Simulation summary

At the LDA level, the Si_P defect (next to 1 B) in B3Ga2P5 (space group No. 44) (site fraction 1/15) (remark: doubtful) shows a net spin moment of the cell of 0.078 μB and a largest spin moment on one atom of 0.023 μB.
According to BEEF-vdW, the neutral V_As defect (site 5 of 5) in As5GaIn5Sb (space group No. 8) (relative to the pure elements, supercell of 36 atoms) (remark: doubtful: it includes the strain energy of another functional's geometry) has a formation energy of 1.7 eV.
At the r2SCAN+D4 level, an ultrathin sheet of ordered AgBr0.5Cl1.5 (space group No. 6) (1 ML) (remark: doubtful) shows a work function of 7.1 eV.
According to r2SCAN+rVV10, an ultrathin sheet of HfS2Se2Zr (space group No. 12) (5-layer-thick film) has a hole mass (harmonic mean over directions) of 0.233 m_e.
At the SevenNet-0 (machine-learned potential) level, Ba2Ge2MgZn (space group No. 12) shows a bulk modulus of 34 GPa.
According to r²SCAN, the Ga_In defect (site 6 of 7) in As2In7P2Sb3 (space group No. 160) (Ga doping level: 14.3%) has a lattice constant a of 4.370 Å, a lattice constant c of 75.13 Å, a mean distance from the doped site to its 4 nearest neighbours of 2.595 Å and a change in volume per atom of -2.957 %.
At the HSE level, the Pd_Cu defect (site 1 of 2) in enargite-type copper selenophosphate (site fraction 1/12) shows a calculated widest gap near the Fermi level of 0.877 eV and a calculated gap between filled and empty levels of 0.000 eV. When Cu3PSe4 (Pmn21) is measured, the optical gap is 1.4 eV (at room temperature, by diffuse reflectance, on a powder).
According to GGA-PBEsol, the Pb_Mg defect in MgRhZr (space group No. 129) (site fraction 1/18) has a substitution energy of 0.3 eV.
At the LDA level, a sheet of CdSn2S3 (space group Imm2) (1 layer) shows an electron affinity of 3.8 eV.
At the sX-LDA level, an ultrathin sheet of Bi3S4Sb3Te5 (space group No. 1) (2-layer-thick film) (remark: doubtful) shows an ionization potential of 5.2 eV.
According to rev-vdW-DF2, the Mg_Ca defect in Al3Ca2Pt (space group No. 166) (Mg doping level: 6.25%) has a density of states within about 0.4 eV of the Fermi level of 0.462 states/eV per atom.
According to HSE03, the (10-10) facet of NbNi2 (space group No. 194) (8.2 Å slab) (remark: doubtful: it includes the strain energy of another functional's geometry) has a surface energy of 2.3 J/m².
At the HSE level, Al8Cu2IrRu (space group No. 89) shows a density of states within about 0.4 eV of the Fermi level of 0.359 states/eV per atom.
According to HSE, the Hg_Ag defect in AgCuInPd2 (space group No. 160) (site fraction 1/7) has a density of states within about 0.4 eV of the Fermi level of 0.298 states/eV per atom.
According to GGA-PBEsol, the (100) facet of Ag2GeS2Se (space group No. 36) (17.7 Å slab) has an ionization potential of 5.4 eV.
According to MS-PBEl, GaLaRh (space group No. 189) (remark: doubtful: it includes the strain energy of another functional's geometry) has a formation energy of -0.8 eV per atom.
According to r²SCAN, the Cl_S defect in Cd2Hg2SSe3 (space group No. 156) (site fraction 1/4) has a lattice constant a of 4.356 Å, a lattice constant c of 14.08 Å, a mean distance from the doped site to its 4 nearest neighbours of 2.892 Å and a change in volume per atom of 2.101 %.
According to BEEF-vdW, the (010) facet of Hf5MgN6 (space group No. 12) (14.2 Å slab) has a work function of 3.7 eV.
According to r²SCAN, the Bi_Hg defect in AgCuHgSe4Si (space group No. 82) (site fraction 1/4) (remark: doubtful: the moment doesn't fit the electron count, so bands are partly filled on this k-mesh) has a net spin moment of the cell of 0.544 μB and a largest spin moment on one atom of 0.194 μB.
According to LDA, Ni3AuInBi (space group P3m1) has a calculated band gap of 0.0 eV.
According to vdW-DF2, the Sb_S defect (site 1 of 2) in S3ScU (space group No. 63) (Sb doping level: 16.7%) has a density of states within about 0.4 eV of the Fermi level of 0.828 states/eV per atom, a spin polarisation near the Fermi level of 67.53 %, a net spin moment of the cell of 4.576 μB and a largest spin moment on one atom of 2.225 μB.
According to r²SCAN, the neutral V_Br defect in BrInO4Sb2 (space group No. 123) (periodic cell with 32 atoms) (remark: doubtful) has a net spin moment of the cell of 0.099 μB and a largest spin moment on one atom of 0.002 μB.
At the r2SCAN+rVV10 level, S substituting for Cl in a sheet of MnSn2O2Cl2 (1 in 10) (remark: not the ground state; doubtful) shows a work function of 5.0 eV.
At the rev-vdW-DF2 level, the Pd_Ni defect in NiRhScZn (space group No. 216) (site fraction 1/8) shows a density of states within about 0.4 eV of the Fermi level of 0.473 states/eV per atom.